DFT results

[DFT (PBE)] fluorite-type strontium dichloride [Fm3̄m]: volume per atom = 29 A^3/atom [experiment: volume 28.30 Å³/atom (diffraction)]
[PET-OMat-S (machine-learned potential)] PbSiC₂ [P3m1], -1% biaxial strain in the (10-10) plane: volume per atom = 14 A^3/atom